Calculated properties

Formula  Space group  System  Theory  Remark  Result  experiment
In2Ga2S5Se  C2  -  DFT-PBEsol  without LO-TO splitting  maximum zone-center phonon frequency (no LO-TO splitting) 342 cm^-1  -
orthorhombic BaTiO3  -  -  DFT (r2SCAN)  -  a 3.963 Å; b-axis lattice constant 5.716 Å; c 5.748 Å; theoretical density 5.947 g/cm^3; ⟨dNN⟩ 2.064 Å; min. Ba–1NN distance 2.770 Å  a = 3.99, b = 5.669, c = 5.682 Å (diffraction, on the paper's own axes); BaTiO3 (tetragonal, P4mm): density 6.02 g/cm³ (calculated from crystal structure)
Hf2TiMnAl3  P6mm  +1% strain applied along the [11-20] axis  r2SCAN+rVV10  doubtful  DOS near EF (about ±0.2 eV) 0.469 states/eV per atom; near-EF spin polarization 38.87 %; highest spin moment of any atom 3.396 μB; energy relative to the unstrained structure 0.898 meV per atom; uniaxial stress (+ tensile, − compressive) 1.723 GPa  -
GaBr2I  P-1  -  BEEF-vdW  -  calculated minimum direct band gap 2.778 eV  -
ZrSnS2Se2  Imm2  -  PET-OMAD-S (machine-learned potential)  -  lowest Γ-point phonon frequency excluding acoustic modes (imaginary reported as negative) 27.57 cm^-1; Tr(κL)/3 at 300 K 1.885 W/(m·K); isotopically pure lattice thermal conductivity κ_pure at 300 K, averaged over x, y and z 1.895 W/(m·K)  -
scheelite-type BaWO4  -  -  HSE06+BSE  -  Eb (lowest direct exciton) 2.055 eV; optical gap (lowest bright exciton) 4.655 eV; RI at 589 nm (incl. excitons) 1.924  refractive index 1.84 (tetragonal, at 1064 nm)
Ge2SSeTe2  P3m1  -  M11-L  -  DOS near EF (about ±0.4 eV) 0.529 states/eV per atom  -
Fr2NaGaCl5F  I4mm  +3.6% shear strain between [110] and [001]  DFT-PBEsol  -  energy relative to the unstrained structure 1.722 meV per atom; shear stress τ 0.598 GPa  -